Calculations on an isolated sheet of monoclinic S1 Se1 Zr1 (space group C2/m, monoclinic) (layer count 2) with r2SCAN+D3(BJ) yield a hole conductivity effective mass (directional harmonic mean) of 0.237 m_0. With r2SCAN meta-GGA, we obtain for D019 WIr₃ a mean atomic volume of 15 Å^3/atom. In experiments on it, the volume is 14.35 Å³/atom (diffraction). With DFT (PBEsol), we obtain for the (001) surface of orthorhombic tin carbide SnC (space group Pnnm, orthorhombic) (7.1 Å thick layer) a WF of 4.5 eV. Calculations on the (110) surface of orthorhombic La-Th-Zn compound LaTh₃Zn₂ (space group Fmm2, orthorhombic) (4.8 Å thick layer) with r2SCAN meta-GGA yield a specific surface energy of 1.0 J/m2. With HSEsol, we obtain for Ta2O5 (space group Pbam) a calculated width of the largest electronic gap close to E_F of 4.405 eV and a calculated energy gap between occupied and unoccupied states of 4.405 eV. As measured, Ta2O5 (phase not stated) has a band gap of 4.0 eV (n-type). Calculations on a neutral missing Te atom (v_Te) (next to 3 Sb) in rhombohedral Ge1 Sb2 Te4 (space group R3m, rhombohedral) (pure-element reservoirs, 28-atom supercell) with rev-vdW-DF2 yield an energy of formation of 1.5 eV. Calculations on a (001) surface slab of aluminum nitride AlN (≈10 Å thick, Al → In substitution at the outermost Al sites) with DFT-LDA yield a calculated electronic band gap of 0.5 eV. With DFT (PBE), we obtain for the (112̄0) surface of rhombohedral sodium niobium oxide NaNbO₃ (space group R3c, rhombohedral) (5.5 Å thick layer) an ionisation energy of 5.7 eV. With AM05, we obtain for B on the Si site (B_Si) (site 4 of 6) in tetragonal Ge1 Si11 (space group P4̄m2, tetragonal) (9.09% B-doped) a calculated energy gap between occupied and unoccupied states of 0.000 eV. With DFT (PBEsol), we obtain for the (112̄0) surface of rhombohedral ordered PbS₀.₆Se₀.₂Te₀.₂ (space group R3m, rhombohedral) (8.6 Å thick layer) an ionisation energy of 4.7 eV. Calculations on the (101) surface of tetragonal hafnium niobium oxide HfNbO₄ (space group P4/mmm, tetragonal) (11.6 Å thick layer) with DFT (PBE) yield a density of states within about 0.2 eV of the Fermi energy of 0.775 states/eV per atom. Calculations on the (100) surface of Zn5S4Se (space group Imm2) (7.7 Å film) with DFT-LDA yield an ionisation energy of 6.0 eV. Calculations on tetragonal WSi₂ (space group I4/mmm, tetragonal) ((001) biaxial strain, ε_∥ = +2%) with PBEsol+SOC yield a density of states within about 0.4 eV of the Fermi energy of 0.127 states/eV per atom. With PET-OMat-S (machine-learned potential), we obtain for beta-Sn₃N₄ (space group P6₃/m, hexagonal) (remark: without LO-TO splitting) an ω_max(Γ) of 734 1/cm. Calculations on a neutral Ti interstitial in Ti2BSn (space group P63/mmc) (32-atom cell) with DFT (PBEsol) yield a largest displacement of a host atom of 0.764 Å. With DFT (PBE), we obtain for As on the Si site (As_Si) (site 5 of 5) in tetragonal ordered Sn₀.₀₆₂₅Ge₀.₀₆₂₅Si₀.₈₇₅ (space group P4̄2m, tetragonal) (substituted fraction x = 1/28) a substitutional energy of 0.5 eV. Calculations on the (100) surface of monoclinic ordered Mg₀.₈Zn₀.₂O (space group C2/m, monoclinic) (12.9 Å thick layer) with r2SCAN+rVV10 yield a CBM depth below vacuum of 3.9 eV. Calculations on the (112̄0) surface of trigonal titanium niobium nitride TiNbN₂ (space group P3m1, trigonal) (4.8 Å thick layer) with DFT (PBE) yield a mean NN distance of 1.947 Å, a vertical distance between the film's topmost and bottommost nuclei of 3.480 Å and a shortest interatomic distance of 1.907 Å. With DFT (PBEsol), we obtain for a neutral O interstitial defect (Oᵢ) in α-Ti (space group P6₃/mmc, hexagonal) (supercell of 36 atoms) a density of states within about 0.4 eV of the Fermi energy of 1.143 states/eV per atom. With MACE-MPA-0 (machine-learned potential), we obtain for Zn on the Al site (Zn_Al) in cubic Ru-Cu-Al compound RuCuAl (space group F4̄3m, cubic) (substituted fraction x = 1/8) a substitutional energy of 0.8 eV. Calculations on the (100) surface of orthorhombic ordered Si₀.₅Ge₀.₂₅Sn₀.₂₅ (space group Pmma, orthorhombic) (H-capped slab of thickness 6.0 Å) with DFT (PBE) yield a CBM depth below vacuum of 3.7 eV. Calculations on a neutral missing Te atom (v_Te) (site 1 of 3) in monoclinic ordered Bi₂Se₁.₅Te₁.₅ (space group Cm, monoclinic) (pure-element reservoirs, 30-atom supercell) with DFT-LDA (remark: doubtful: it includes the strain energy of another functional's geometry) yield an energy of formation of 1.6 eV. With HSE06@PBE, we obtain for a sheet of Al8Te4SeS3 a calculated width of the largest electronic gap close to E_F of 1.912 eV and a calculated energy gap between occupied and unoccupied states of 1.912 eV. With DFT (PBE), we obtain for Li on the Ca site (Li_Ca) (site 1 of 2) in monoclinic Ca2 Ge3 H2 Zn1 (space group Pm, monoclinic) (substituted fraction x = 1/8) a substitutional energy of 1.5 eV. With PET-OMAD-S+D3(BJ) (machine-learned potential), we obtain for a neutral missing In atom (v_In) in tetragonal ordered In₀.₅Al₀.₅Sb (space group I4̄2d, tetragonal) (pure-element reservoirs, 32-atom supercell) an energy of formation of 2.3 eV. Calculations on the (11-20) surface of Cd3SSeTe (space group P3m1) (8.7 Å film) with HSE06 hybrid DFT yield a calculated electronic band gap of 2.3 eV. With DFT (PBE), we obtain for hexagonal Co-Cu compound CoCu (space group P6̄m2, hexagonal) a net magnetization of 0.8 μB per atom. Calculations on monoclinic ordered In₀.₂₅Ga₀.₂₅Al₀.₅P (space group Pm, monoclinic) with DFT (PBE) yield a length of lattice vector a of 6.878 Å, a cell length b of 3.970 Å, a unit-cell edge length c of 6.889 Å and a lattice angle β of the conventional cell of 109.5 deg. Calculations on monoclinic Ge1 Li2 O4 Zn1 (space group C2/m, monoclinic) with DFT (PBEsol) yield a mean atomic volume of 9 Å^3/atom. With DFT-LDA, we obtain for an isolated sheet of monoclinic Mo3 S5 Se1 (space group Cm, monoclinic) (layer count 2) a calculated E_g^dir of 1.422 eV. Calculations on an isolated sheet of rhombohedral Cl1 N1 Zn2 (space group R3m, rhombohedral) (1L) with HSE06 hybrid DFT (remark: doubtful) yield an ionisation energy of 4.7 eV. With vdW-DF-cx, we obtain for a neutral Li interstitial defect (Liᵢ) in tetragonal copper indium oxide CuIn₂O₄ (space group I4₁/amd, tetragonal) (pure-element reservoirs, 28-atom supercell) (remark: doubtful: it includes the strain energy of another functional's geometry) an energy of formation of -2.5 eV.